DFT results

Compound; Symmetry; Case; Method; Result; measured
LaCr2BO6; R32; -; GGA-PBE; "a 5.062 Å; lattice parameter c 14.45 Å"; -
beta-SbO2(001) surface; C2/c; 6.5 Å slab; GGA-PBEsol; calculated band gap Eg 0.00 eV; bulk SbO2 (Pna21): band gap 3.26 eV (powder, UV-vis absorption at room temperature)